Computed values

r2SCAN predicts that CuGeHgNaS<sub>4</sub> (C2) has a volume per atom of 22 Å^3/atom.
HISS gives NiUSrBaO₆ (F4̄3m, No. 216) a volume per atom of 14 Å^3/atom.
PBEsol+D3 predicts that NaSe (P63/mmc) has a volume per atom of 24 Å^3/atom.
EAM (force field) gives AgAl<sub>4</sub>CuPt<sub>2</sub> (Pmm2) a volume per atom of 15 Å^3/atom.
r2SCAN predicts that B2 IrYb has a volume per atom of 19 Å^3/atom. Experiment gives it a volume of 18.73 Å³/atom (diffraction).
PBEsol predicts that C<sub>3</sub>NbTi<sub>2</sub> (P-3m1) has a volume per atom of 10 Å^3/atom.
LDA gives scheelite-type CsO<sub>4</sub>Tc (remark: doubtful: it relaxed to a cell whose proportions differ from the given one's by over 8%) a volume per atom of 19 Å^3/atom.
PET-OMAD-S (machine-learned potential) predicts that B<sub>3</sub>Ba<sub>3</sub>LiN<sub>6</sub>Sr (R-3m) has a volume per atom of 16 Å^3/atom.
r2SCAN gives Br<sub>5</sub>ClRb<sub>2</sub>Zr (I4mm) a volume per atom of 34 Å^3/atom.
r2SCAN predicts that V2CoOs (P4/mmm) has a volume per atom of 13 Å^3/atom.
SG4 gives As<sub>2</sub>Cd<sub>2</sub>PbSb<sub>2</sub>Sn (P1) a volume per atom of 32 Å^3/atom.
r2SCAN+rVV10 predicts that Br<sub>6</sub>Fr<sub>2</sub>W (Fm-3m) has a volume per atom of 34 Å^3/atom.